According to GGA-PBEsol, NbCoSi (F-43m) (+1.5% uniaxial strain along [111]) has a calculated VBM–CBM gap of 0.84 eV.
In the lab, Cs2PtBr6 (Fm-3m) shows an optical gap of 1.88 eV (powder). At the HSE level, vacancy-ordered double perovskite Cs2PtBr6 (Fm-3m) shows a calculated VBM–CBM gap of 2.38 eV.
At the HSE level, Pb2CuO2F2 (I4/mmm) (cell parameters taken from Ba2CuO2F2) shows a calculated VBM–CBM gap of 0.00 eV.
According to PBEsol+D3, F (R-3m) (pressure: 3 GPa) has a calculated VBM–CBM gap of 2.12 eV.